First-principles data

Q: What does HSE06 hybrid DFT give for the Mo_Ru defect in RuMnYC2 (space group I-4m2, No. 119) (on 1 of 5 sublattice sites) (remark: doubtful: it relaxed to a cell whose proportions differ from the given one's by over 8%)?
A: The DOS within ~0.4 eV of EF is 0.228 states/eV per atom, the spin polarization ratio near the Fermi energy is -7.08 %, the M_tot per cell is 12.88 μ_B and the highest spin moment of any atom is 3.081 μ_B.

Q: What does r2SCAN meta-GGA give for the Bi_Pd defect in L12 Cu3Pd (space group Pm-3m, No. 221) (on 1 of 8 sublattice sites)?
A: The DOS within ~0.4 eV of EF is 0.291 states/eV per atom.

Task: estimate the r2SCAN meta-GGA result for Ti2Nb3TaC6 (space group C2/m, No. 12).
Answer: DOS within ~0.4 eV of EF 0.318 states/eV per atom

Q: What does HSE06 hybrid DFT give for the neutral Hg_Zn defect (site 2 of 6) in Zn3HgS4 (space group R3m, No. 160) (calculated in a cell of 48 atoms)?
A: The average outward breathing displacement of the defect's nearest neighbours is 0.161 Å and the largest displacement of a host atom is 0.169 Å.

Q: What does PET-OMat-S (machine-learned potential) give for SrIr4In6 (space group I-42m) (remark: without LO-TO splitting)?
A: The highest Γ-point phonon frequency is 200 cm⁻¹.

Task: estimate the r2SCAN meta-GGA result for Al4NP3 (space group R3m) (remark: without LO-TO splitting).
Answer: highest Γ-point phonon frequency 700 cm⁻¹

Q: What does HSE06 hybrid DFT give for the (010) surface of WMoGe4 (space group Cmmm) (8.2 Å film)?
A: The DOS within ~0.2 eV of EF is 0.374 states/eV per atom.

Task: estimate the r2SCAN meta-GGA result for the neutral Li_Sb defect in Li2NaSb (space group Fm-3m, No. 225) (calculated in a cell of 32 atoms).
Answer: average outward breathing displacement of the defect's nearest neighbours 0.080 Å and largest displacement of a host atom 0.080 Å

Task: estimate the rMS-RPBEl result for the neutral V_Te defect (site 2 of 5) in La2Te5 (space group Cmcm, No. 63) (La-rich case, periodic cell with 28 atoms) (remark: doubtful: it includes the strain energy of another functional's geometry).
Answer: defect formation enthalpy ΔHf 0.96 eV

Task: estimate the DFT (PBEsol) result for the neutral La_i defect in BiLa14Mg (space group P4/mmm, No. 123) (calculated in a cell of 32 atoms).
Answer: DOS within ~0.4 eV of EF 1.279 states/eV per atom

Q: What does MS1 give for FeCs2F4 (space group I4/mmm, No. 139)?
A: The highest spin moment of any atom is 3.718 μ_B.

Task: estimate the HSE03 result for MnGa2SbO8 (space group Cmmm).
Answer: highest spin moment of any atom 2.664 μ_B

Task: estimate the MACE-MPA-0 (machine-learned potential) result for a neutral Cd-on-Zn antisite (site 1 of 4) in Cd3Zn4O7 (space group Cm) (28-atom cell, from the pure elements).
Answer: defect formation enthalpy ΔHf 0.98 eV

Task: estimate the r2SCAN meta-GGA result for CoPd3Se6 (space group R-3).
Answer: c33 69.60 GPa, c44 20.27 GPa, ν (Hill average) 0.333, speed of sound (longitudinal, polycrystalline) 3.744 km/s, isotropic aggregate VS 1.874 km/s and elastic-constant Debye temperature TD 231.7 K

Task: estimate the HSE06 hybrid DFT result for NaAsS2 (space group C2/c, No. 15).
Answer: calculated smallest valence-to-conduction band gap at the same k-point 2.263 eV
In the lab, NaAsS2 (P21/c) shows a band gap of 2.23 eV.

Q: What does DFT-LDA give for the (100) surface of U2Fe2Sn (space group P4/mbm) (7.2 Å film) (remark: doubtful: differences from other cells or methods may come from unequal k-meshes, smearings or other settings)?
A: The highest spin moment of any atom is 0.999 μ_B.

Task: estimate the DFT (PBEsol) result for a (010) slab of Nd2LiO3H (space group Immm, No. 71) (5.5 Å thick layer).
Answer: surface energy σ 1.17 J/m^2

Task: estimate the DFT (PBEsol) result for Ni2PdFeMn2 (space group P4mm, No. 99).
Answer: mean atomic volume 12.3 Å^3/atom

Task: estimate the HISS result for a neutral Bi vacancy (site 1 of 2) in Sr8PtBi5 (space group I-4) (28-atom cell).
Answer: DOS within ~0.4 eV of EF 0.173 states/eV per atom

Q: What does r2SCAN+D3(BJ)-ATM give for 1T''-niobium ditelluride?
A: The DOS within ~0.4 eV of EF is 0.429 states/eV per atom.

Task: estimate the DFT (PBEsol) result for the Fe_Pt defect in AlPt2MgBa (space group I-4m2, No. 119) (on 1 of 10 sublattice sites).
Answer: DOS within ~0.4 eV of EF 0.532 states/eV per atom, spin polarization ratio near the Fermi energy -13.50 %, M_tot per cell 2.101 μ_B and highest spin moment of any atom 2.236 μ_B

Task: estimate the r2SCAN meta-GGA result for a (110) slab of GaRh2V (space group P4/mmm, No. 123) (7.9 Å thick layer).
Answer: mean distance to the closest neighbouring atom 2.532 Å, distance between the top and bottom atomic planes of the slab 6.483 Å and minimum distance between any two atoms 2.425 Å

Q: What does HSE06 hybrid DFT give for the neutral Al_Y defect in AlInScY (space group F-43m, No. 216) (32-atom supercell, referenced to the pure elements) (remark: doubtful: it includes the strain energy of another functional's geometry)?
A: The defect formation enthalpy ΔHf is 1.12 eV.

Task: estimate the r2SCAN meta-GGA result for Ca6GaAu7 (space group P1) (middle pair).
Answer: DOS within ~0.4 eV of EF 0.457 states/eV per atom

Task: estimate the HSE06 hybrid DFT result for a (010) slab of Y2SrTe4 (space group Cmcm, No. 63) (14.2 Å thick layer).
Answer: calculated band-gap energy 0.50 eV

Task: estimate the HISS+SOC result for a (110) slab of chalcopyrite AlGaAs2 (18.0 Å thick layer).
Answer: E_vac − E_VBM 5.78 eV

Q: What does MS1 give for PbThI2Br4 (space group Cc, No. 9)?
A: The directionally averaged hole effective mass (harmonic mean) is 0.739 m₀.

Task: estimate the SCAN+rVV10 result for MoV5 (space group Cmmm, No. 65).
Answer: calculated band-gap energy 0.00 eV

Q: What does PET-OMAD-S (machine-learned potential) give for BiIn2Sr (space group Pmmn, No. 59) (remark: doubtful: it relaxed to a cell whose proportions differ from the given one's by over 8%)?
A: The mean atomic volume is 30.3 Å^3/atom.

Task: estimate the r2SCAN meta-GGA result for the In_Ca defect in Cu2CaO3 (space group Pmmn, No. 59) (on 1 of 8 sublattice sites).
Answer: DOS within ~0.4 eV of EF 0.313 states/eV per atom

Task: estimate the GAM result for the neutral Co_Ni defect (site 3 of 3) in Al6Ni3Co2Ru (space group I4mm, No. 107) (calculated in a cell of 24 atoms).
Answer: DOS within ~0.4 eV of EF 0.466 states/eV per atom, spin polarization ratio near the Fermi energy 0.73 %, M_tot per cell 3.473 μ_B and highest spin moment of any atom 0.766 μ_B

Q: What does DFT (PBEsol) give for a neutral C interstitial in AgGa7 (space group Fm-3m) (32-atom cell)?
A: The largest displacement of a host atom is 0.365 Å.